## rock-salt CaO in Fm-3m, at 4 GPa
PBEsol results
calculated minimum direct energy gap: 3.894 eV
measured: CaO (NaCl type, Fm-3m) at ambient pressure: smallest direct gap = 6.88 eV (single crystal, 2 K, direct gap at X point)

## tetragonal Al3GaN4 in P-4m2
B3LYP results
calculated minimum direct energy gap: 5.243 eV
measured: Al3GaN4 (alloy, P63mc): band gap = 5.2 eV (film, doped, 295 K, photoluminescence)

## zinc-blende silicon carbide
GW (G0W0@PBE) results
calculated minimum direct energy gap: 5.617 eV
measured: smallest direct gap = 6.0 eV (cubic, 300 K)

## trigonal BeZnS2 in P3m1
PBE0@PBE results
calculated minimum direct energy gap: 5.235 eV

## tetragonal BNO4 in I-4
HSE06@PBE results
calculated minimum direct energy gap: 9.221 eV

## AlBN2 in P3m1, -2.25% uniaxial strain along [1-100], other dimensions held
PBE results
calculated minimum direct energy gap: 4.999 eV

## trigonal Ga2AlSb3 in P3m1
rSCAN results
calculated minimum direct energy gap: 0.644 eV

## cubic GaAl3As4 in P-43m, cell parameters taken from InAl3As4
HSE06+D3(BJ) results
calculated minimum direct energy gap: 1.848 eV
measured: unstrained Ga0.25Al0.75As (alloy, F-43m): smallest direct gap = 2.42 eV (300 K, Schottky barrier photoresponse)